Calculated properties

SnSi<sub>2</sub> (010) (#44), hydrogen-terminated film, 12.3 Å thick by HSE06@PBE -> computed lowest direct bandgap 1.157 eV
TiVO<sub>4</sub> (#7) by GGA-PBEsol -> density of states within about 0.4 eV of the Fermi energy 0.350 states/eV per atom, spin polarization P close to the Fermi level 84.23 %, max. atomic spin moment m<sub>s</sub> 0.942 Bohr magnetons
rhombohedral Sb (0001), 18.4 Å thick layer by PBEsol+SOC -> density of states within about 0.2 eV of the Fermi energy 0.126 states/eV per atom
Ni<sub>2</sub>P (#189) by PET-OMat-S (machine-learned potential) -> atomic volume 11.1 Å^3/atom [experiment: volume = 11.17 Å³/atom (diffraction)]
HfZrCu (100) (#107), 4.7 Å thick layer by GGA-PBEsol -> workfunction 3.61 eV
TlSbPBr (#160), neutral Sb monovacancy (VSb), 28-atom supercell, referenced to the pure elements by GGA-PBE (remark: doubtful: it includes the strain energy of another functional's geometry) -> E<sub>f</sub> 1.42 eV
HfTiN (100) (#31), 7.9 Å thick layer by PW91 -> density of states within about 0.2 eV of the Fermi energy 0.817 states/eV per atom
Be<sub>2</sub>ZnF<sub>6</sub> (#21) by r²SCAN (remark: doubtful: the cell and its end members may not have kept one structure) -> ΔH<sub>mix</sub> relative to BeF<sub>2</sub> (P6222) and ZnF<sub>2</sub> (P6222) -0.278 meV atom⁻¹
MgZn2O3 (P31m), neutral Zn vacancy (site 2 of 2), 36-atom cell by revPBE -> computed maximum bandgap in the neighbourhood of the Fermi energy 1.849 eV, computed HOMO-LUMO gap 0.000 eV [experiment: MgZn2O3 (alloy, P63mc): band gap = 3.99 eV (film, optical transmission)]
CuSe (10-10) (#194), 13.4 Å thick layer by DFT-LDA -> workfunction 5.69 eV
Ge<sub>2</sub>SbGaTe<sub>5</sub> (#156) by rev-vdW-DF2 -> density of states within about 0.4 eV of the Fermi energy 0.345 states/eV per atom
RuCoAl2 (P4/mmm), (110) surface, 10.3 Å film by MACE-MPA-0 (machine-learned potential) -> surface energy γ 2.14 J/m2
ordered In<sub>0.5</sub>Al<sub>0.5</sub>GaO<sub>3</sub> (#146) by GGA-PBE -> electron effective mass 0.26 m0
MgScAlO<sub>4</sub> (#160) by SevenNet-l3i5 (machine-learned potential) -> atomic volume 11.1 Å^3/atom
4H-SnS2 (P63mc), sheet, 1 layer by PBEsol+D3(BJ) -> electron affinity χ 5.30 eV [experiment: SnS2 (P-3m1): electron affinity = 4.16 eV (single crystal, 300 K, slight surface contamination, possible band bending, XPS and IPES)]
CdF<sub>2</sub>, neutral Cd monovacancy (VCd) in a sheet, 36-atom simulation cell, F-rich chemical potentials by GGA-PBE -> E<sub>f</sub> 1.32 eV
β-Zn2V2O7 (C2/m) by r²SCAN -> shortest interatomic distance d<sub>min</sub> 1.700 Å
Ba<sub>2</sub>SrCdGe<sub>4</sub>Si (#8) by GGA-PBEsol -> lattice parameter along the a axis 12.46 Å, lattice constant b 4.364 Å, c lattice constant 9.046 Å
ordered Rb<sub>0.75</sub>Na<sub>0.25</sub>F (#221) by AM05 (remark: doubtful) -> hole eff. mass (directional harmonic avg.) 2.362 m0
scheelite-type AgReO<sub>4</sub> by r²SCAN -> formation energy per atom -1.34 eV/atom [experiment: formation enthalpy = -735.8 kJ/mol (evaluated thermochemical data)]
TaVH (Cm), Nb substituting for Ta (3-fold site), 25% Nb by WC -> density of states within about 0.4 eV of the Fermi energy 0.619 states/eV per atom
α-Al<sub>2</sub>O<sub>3</sub>, P substitutional on O (PO), site fraction 1/24 by r²SCAN -> net spin magnetization integrated over the cell 1 Bohr magnetons, max. atomic spin moment m<sub>s</sub> 0.314 Bohr magnetons
LiAg2 (P2/m), (001) surface, 6.7 Å film by r²SCAN -> workfunction 3.93 eV
Pb<sub>6</sub>S<sub>5</sub>Se (10-10) (#164), 3.7 Å thick layer by HSE06@PBE -> electron affinity χ 3.43 eV